DFT results

tetragonal Au2 Ba1 Mn1 [#123]; GGA-PBEsol; volume: 22.0 Å³/atom
orthorhombic Nb1 Si1 [#65]; MACE-MPA-0 (machine-learned potential); volume: 15.8 Å³/atom
rhombohedral As3 Ga2 In2 Sb1 [#160]; r²SCAN; volume: 27.2 Å³/atom
orthorhombic Nb1 P2 Ta1 [#25]; r²SCAN; volume: 15.9 Å³/atom
orthorhombic K1 La1 O6 Zr2 [#25]; GGA-PBE; volume: 14.5 Å³/atom
trigonal Hf3 S3 Se7 Zr2 [#156]; MACE-MPA-0+D3(BJ) (machine-learned potential); volume: 23.5 Å³/atom
zinc-blende ZnS, -1.5% biaxial strain in the (110) plane; PBEsol+D3(BJ); volume: 18.8 Å³/atom; vs experiment: unstrained ZnS (F-43m): volume 20.51 Å³/atom (diffraction)
W (wolfram); GGA-PBE; volume: 16.1 Å³/atom; vs experiment: volume 15.85 Å³/atom (298 K, diffraction)
Ni2CuSn [Ama2], +0.5% biaxial strain in the (001) plane; GGA-PBEsol; volume: 12.9 Å³/atom; vs experiment: unstrained Ni2CuSn (Fm-3m): volume 13.05 Å³/atom (diffraction)
rhombohedral Li2 Nb1 O6 Ta1 [#146]; r²SCAN; volume: 10.5 Å³/atom
trigonal Mn1 Sb2 W1 [#164]; PET-OMat-S (machine-learned potential); volume: 21.1 Å³/atom
NiAs-type BiNi; GGA-PBE; volume: 19.9 Å³/atom
cubic Ga1 In3 P4 [#217]; PET-MAD-S 1.6 (machine-learned potential); volume: 19.7 Å³/atom
SnGeN2 [Ima2]; GGA-PBEsol; volume: 13.8 Å³/atom
orthorhombic Cl3 P3 Sr2 Zr2 [#38]; PET-OMAD-S (machine-learned potential); volume: 23.8 Å³/atom
hexagonal Al1 C6 Ta8 Ti1 [#187]; GGA-PBE; volume: 13.1 Å³/atom
rhombohedral Cu3 Ni1 [#166], -0.5% biaxial strain in the (0001) plane; LDA; volume: 10.5 Å³/atom
monoclinic Ge1 Mo1 Si1 [#11], +3% uniaxial strain along [100]; PET-OMat-S (machine-learned potential); volume: 15.4 Å³/atom
hexagonal Cu6 Ir1 Rh1 [#187], at 8 GPa; GGA-PBE; volume: 12.2 Å³/atom
Ti [P6/mmm]; SCAN; volume: 17.0 Å³/atom; vs experiment: Ti (P63/mmc): volume 17.66 Å³/atom (diffraction)
tetragonal Lu1 Te2 Tl1 [#140]; GGA-PBE; volume: 35.9 Å³/atom
cubic perovskite monostrontium ruthenate, at 6 GPa; GGA-PBE (remark: not the ground state); volume: 12.1 Å³/atom; vs experiment: SrRuO3 (Pnma) at ambient pressure: volume 12.08 Å³/atom (diffraction)
hexagonal Pd3 Sn1 [#187]; GGA-PBE; volume: 17.9 Å³/atom; vs experiment: Pd3 Sn1 (Pm-3m): volume 15.71 Å³/atom (diffraction)
CuPt-ordered InGaP2 [#160]; PET-OMat-S (machine-learned potential); volume: 23.6 Å³/atom